DFT results

| crystal | symmetry | case | method | remark | cell volume per atom [Å³ per atom] | lab value |
|---|---|---|---|---|---|---|
| Hg7Se5Te2 | R3m | +0.75% biaxial strain in the (0001) plane | r2SCAN | - | 32 | - |
| Nb4Ir3Pt | P2/m | - | PET-MAD-S 1.6 (machine-learned potential) | - | 16 | - |
| LiBiO2 | P63/mmc | - | PBEsol | - | 17 | LiBiO2 (Ibam): volume = 14.51 Å³/atom (diffraction) |
| Ir4Mn | C2/m | pressurized to 2 GPa | PBEsol | - | 14 | - |
| C14 TiCr2 | P63/mmc | - | PBEsol | - | 13 | volume = 14.05 Å³/atom (diffraction) |
| ordered MoS0.5Se1.5 | Cm | - | r²SCAN+rVV10 | - | 21 | - |
| SrMg2Au2Al2 | R-3m | - | PBEsol | - | 22 | - |
| SrZnBiH | P3m1 | - | r2SCAN | - | 22 | - |
| Cs2NaVI6 | P-3m1 | - | r2SCAN | - | 43 | - |
| HfPd5Al4 | P4/mmm | - | r²SCAN+SOC | - | 15 | - |
| MgAg2GeSe4 | I-42m | - | PBEsol | - | 25 | - |
| ditantalum pentoxide | Cmmm | - | MACE-MPA-0 (machine-learned potential) | - | 14 | Ta2O5 (Pmmm): volume = 12.73 Å³/atom (diffraction) |
| Ba2ScSnO6 | P4/mmm | ordered, space group P4/mmm, 67% unlike pairs | PBEsol | - | 14 | - |
| Y4PSe2Te | P2/m | - | MACE-MPA-0 (machine-learned potential) | - | 25 | - |
| MoCoGe | Pnma | - | r2SCAN | - | 13 | - |
| In2TaPO8 | Cmmm | pressurized to 6 GPa | PET-OMat-S (machine-learned potential) | - | 11 | - |
| HoLa2O4Cl | P4/mmm | - | PBEsol | - | 18 | - |
| C4H12Br4FeP | F-43m | - | HSE06+D3 | - | 16 | - |
| Ba2Sc3GaO8 | P3 | - | PBEsol | - | 17 | - |
| tungsten silicide | Pnma | - | PBEsol | - | 14 | WSi2 (I4/mmm): volume = 13.48 Å³/atom (diffraction) |
| Pd2Cd | P63/mmc | - | r2SCAN | - | 17 | - |
| Au2CuAlTe4 | Aem2 | at 1 GPa | r2SCAN | - | 28 | - |
| In3Sb2As | I-4m2 | - | PBEsol | - | 32 | - |
| Bi4S2TeSeCl4 | Cm | - | HSE06+D3 | - | 31 | - |
| CuInSi2O6 | R3 | +0.5% isotropic strain within the (0001) plane | r2SCAN | - | 10 | - |
| B2 MnPd | - | -1.2% isotropic strain within the (001) plane | PET-OMat-S (machine-learned potential) | not the ground state | 15 | unstrained MnPd (Pm-3m): volume = 15.63 Å³/atom (diffraction) |
| Np | Im-3m | - | BEEF-vdW | - | 18 | Np (Pnma): volume = 19.22 Å³/atom (diffraction) |
| CoIrPt4Al8 | C2/m | -0.8% isotropic strain within the (010) plane | HSE06 | - | 15 | - |
| Sc3SnN2 | P63/mmc | - | rMS-RPBEl | - | 15 | - |
| VSn2TaTe7Se | Pm | at 2 GPa | r²SCAN+D3(BJ) | - | 27 | - |
| ordered Mg0.25Cd0.75S0.5Se0.5 | R-3m | - | PBEsol | - | 20 | - |
| Al8N7As | Fmm2 | - | PET-OMAD-S+D3(BJ) (machine-learned potential) | - | 11 | - |